PW91 gives hexagonal hafnium diboride a volume per atom of 10.0 Å³/atom. Measurements on it find a volume of 9.90 Å³/atom (diffraction).